Simulation summary

| formula | space group | method | remark | result | experimental value |
|---|---|---|---|---|---|
| NaLiGeO$_{3}$ | C2/m | r²SCAN | - | volumetric mass density 4.43 g/cm3; energy relative to competing phases 30 meV/atom; atomization energy per atom 4.52 eV/atom | - |
| YCo$_{3}$ | Cmcm | r²SCAN | the magnetic order is undecided | max. atomic moment 1.87 μB; saturation magnetic polarisation J$_{s}$ 0.83 T; modulus of the electron spin polarization P(E$_{F}$) 54 %; magnetic energy difference ΔE = E$_{other}$ − E$_{FM}$ (lowest-energy other order) 2 meV per magnetic atom | YCo3 (R-3m): ordered moment 0.8 μB (single crystal, for Co, polarised neutron diffraction), net moment 0.45 μB/atom (by vibrating-sample magnetometry, on a powder) |
| EuCdSn | P-62m | r2SCAN+rVV10 | - | volumetric mass density 7.82 g/cm3; energy relative to competing phases 30 meV/atom; atomization energy per atom 3.04 eV/atom; density of states at the Fermi level 0.16 per eV per atom | - |
| VTcCl$_{6}$ | P-1 | r2SCAN+U+rVV10 | - | volume per atom 22.4 Å3/atom | - |